Simulation summary

Calculations on Co6AgIrAl8 (Pm-3m) with GGA-PBEsol yield a density of electronic states g(E) within roughly 0.4 eV on either side of the Fermi level of 0.509 states/eV per atom, a spin polarisation near the Fermi level of 10.75 % and a formation energy referenced to the Im-3m phases of Co3AgAl4 and Co3IrAl4 of 3.699 meV/atom.
Calculations on the neutral v_Ge defect (site 8 of 12) in Ge6C (R3m, No. 160) (42-atom simulation cell) with HSE06 yield a density of electronic states g(E) within roughly 0.4 eV on either side of the Fermi level of 0.154 states/eV per atom.
With HSE06, we obtain for GdOs2Si2 (I4/mmm, No. 139) a density of electronic states g(E) within roughly 0.4 eV on either side of the Fermi level of 0.377 states/eV per atom, a spin polarisation near the Fermi level of -3.15 % and a maximum local spin moment of 7.147 μ_B.
With LDA, we obtain for ZrNi4Ga (F-43m, No. 216) a density of electronic states g(E) within roughly 0.4 eV on either side of the Fermi level of 0.825 states/eV per atom.
Calculations on N substituting for C (site 6 of 7) in Hf2Ta3Nb2C7 (I4mm) (7.14% N) with r²SCAN yield a density of electronic states g(E) within roughly 0.4 eV on either side of the Fermi level of 0.283 states/eV per atom.
With rVV10, we obtain for the Bi_Sn defect in SnTiNb2S8 (C2, No. 5) (1 of 4 replaced) a density of electronic states g(E) within roughly 0.4 eV on either side of the Fermi level of 0.433 states/eV per atom.
Calculations on Bi substituting for Y (site 2 of 2) in La2Y3ScTe6 (C2/m) (11.1% Bi) with HSE03 yield a density of electronic states g(E) within roughly 0.4 eV on either side of the Fermi level of 0.503 states/eV per atom.
With r²SCAN+rVV10, we obtain for the Sb_W defect in WCrO4 (Cmmm, No. 65) (1 of 4 replaced) (remark: not the ground state; doubtful: the cells may differ in a second way, such as a distortion that only some of them made, so their differences needn't come from the stated change) a density of electronic states g(E) within roughly 0.4 eV on either side of the Fermi level of 0.119 states/eV per atom, a spin polarisation near the Fermi level of 46.70 % and a total spin magnetic moment of the cell of 13 μ_B.
Calculations on Ta2GaC MAX phase (P63/mmc, No. 194) with r²SCAN yield a density of electronic states g(E) within roughly 0.4 eV on either side of the Fermi level of 0.330 states/eV per atom.
Calculations on the Ca_Pt defect in PtTe (R-3m, No. 166) (3.85% Ca substitution) with HSE06 yield a density of electronic states g(E) within roughly 0.4 eV on either side of the Fermi level of 0.388 states/eV per atom.
Calculations on Hf substituting for In in AuIn2 (Fm-3m) (3.12% Hf) with OFR2 (remark: doubtful) yield a density of electronic states g(E) within roughly 0.4 eV on either side of the Fermi level of 0.303 states/eV per atom.
With r²SCAN-L, we obtain for the Be_Mn defect in manganese aluminum (Pm-3m, No. 221) (25% Be substitution) a density of electronic states g(E) within roughly 0.4 eV on either side of the Fermi level of 0.786 states/eV per atom, a spin polarisation near the Fermi level of -52.24 %, a total spin magnetic moment of the cell of 4.851 μ_B and a maximum local spin moment of 1.726 μ_B.
With r²SCAN+SOC, we obtain for the neutral v_Al defect (next to 12 Ag) in Ag8Al3 (C2/m, No. 12) (33-atom simulation cell) a density of electronic states g(E) within roughly 0.4 eV on either side of the Fermi level of 0.274 states/eV per atom.
Calculations on the neutral v_Y defect in Y3PdZn3Ge2 (P31m, No. 157) (54-atom simulation cell) with LDA yield a density of electronic states g(E) within roughly 0.4 eV on either side of the Fermi level of 0.429 states/eV per atom.
With r²SCAN+SOC, we obtain for the Au_Ag defect (next to 7 Ag and 6 Cu) in Ag5Cu3 (Pmm2, No. 25) (1 of 20 replaced) a density of electronic states g(E) within roughly 0.4 eV on either side of the Fermi level of 0.272 states/eV per atom.
Calculations on the Si_Ge defect in GdNiAl4Ge2 (R-3m, No. 166) (1 of 8 replaced) with r²SCAN yield a density of electronic states g(E) within roughly 0.4 eV on either side of the Fermi level of 0.217 states/eV per atom, a total spin magnetic moment of the cell of 28.01 μ_B and a maximum local spin moment of 7.082 μ_B.
With r²SCAN+SOC, we obtain for a neutral N vacancy (next to 4 Hf and 2 Sc) in Sc3Hf5N8 (R-3m) (32-atom cell) a density of electronic states g(E) within roughly 0.4 eV on either side of the Fermi level of 0.237 states/eV per atom.
Calculations on ScPd5In2 (I4/mmm, No. 139) with HSE06 yield a density of electronic states g(E) within roughly 0.4 eV on either side of the Fermi level of 0.249 states/eV per atom.
Calculations on Ca2ScAg4Ge3 (P-4m2, No. 115) with r²SCAN yield a density of electronic states g(E) within roughly 0.4 eV on either side of the Fermi level of 0.409 states/eV per atom.
With rMS-RPBEl, we obtain for Nb4NiAs (P4/mcc, No. 124) a density of electronic states g(E) within roughly 0.4 eV on either side of the Fermi level of 0.844 states/eV per atom.
Calculations on a neutral Pd interstitial in Pd2O3 (Cmmm) (30-atom cell) with SG4 (remark: doubtful: the cells may differ in a second way, such as a distortion that only some of them made, so their differences needn't come from the stated change) yield a density of electronic states g(E) within roughly 0.4 eV on either side of the Fermi level of 0.404 states/eV per atom.
Calculations on the Pb_Al defect in FePd6Al (P4/mmm, No. 123) (1 of 4 replaced) with rMS-RPBEl yield a density of electronic states g(E) within roughly 0.4 eV on either side of the Fermi level of 0.745 states/eV per atom, a spin polarisation near the Fermi level of -13.57 %, a total spin magnetic moment of the cell of 18.57 μ_B and a maximum local spin moment of 3.469 μ_B.
With HSE12, we obtain for the neutral v_Fe defect (next to 4 B, 10 Fe and 1 Mn) in MnFe6CoB4 (Cmm2, No. 35) (36-atom simulation cell) a density of electronic states g(E) within roughly 0.4 eV on either side of the Fermi level of 0.227 states/eV per atom, a spin polarisation near the Fermi level of -3.07 %, a total spin magnetic moment of the cell of 59.27 μ_B and a maximum local spin moment of 3.550 μ_B.
Calculations on Ca2Pd3Bi (R-3m, No. 166) with GGA-PBEsol yield a density of electronic states g(E) within roughly 0.4 eV on either side of the Fermi level of 0.463 states/eV per atom.
With SCAN, we obtain for ThCr2Si2-type LaCo2Si2 a density of electronic states g(E) within roughly 0.4 eV on either side of the Fermi level of 0.662 states/eV per atom.
Calculations on pentavanadium octasulfide (C2/m, No. 12) with r²SCAN yield a density of electronic states g(E) within roughly 0.4 eV on either side of the Fermi level of 0.384 states/eV per atom, a spin polarisation near the Fermi level of 50.57 % and a maximum local spin moment of 1.702 μ_B. In experiments on it, the ordered moment is 1.5 μB (for V, neutron diffraction).
With MGGAC, we obtain for the neutral v_Si defect in Ni3ZnSi2 (P6/mmm, No. 191) (36-atom simulation cell) a density of electronic states g(E) within roughly 0.4 eV on either side of the Fermi level of 0.416 states/eV per atom.
With r²SCAN-L, we obtain for BaPdGa6 (P4/mmm, No. 123) a density of electronic states g(E) within roughly 0.4 eV on either side of the Fermi level of 0.322 states/eV per atom.
Calculations on the Hf_Zr defect (next to 3 C and 3 N) in Zr2TiCN2 (P3m1, No. 156) (1 of 8 replaced) with TM yield a density of electronic states g(E) within roughly 0.4 eV on either side of the Fermi level of 0.328 states/eV per atom.
Calculations on Zr4TiN5 (I4/m) with BEEF-vdW yield a density of electronic states g(E) within roughly 0.4 eV on either side of the Fermi level of 0.393 states/eV per atom.
With HISS, we obtain for Co3Ga2Ge (Cmmm, No. 65) a density of electronic states g(E) within roughly 0.4 eV on either side of the Fermi level of 0.265 states/eV per atom, a spin polarisation near the Fermi level of -23.21 % and a maximum local spin moment of 1.141 μ_B.
Calculations on the Hf_Y defect in tetragonal yttrium dicarbide (I4/mmm, No. 139) (1 of 8 replaced) with r²SCAN yield a density of electronic states g(E) within roughly 0.4 eV on either side of the Fermi level of 0.246 states/eV per atom.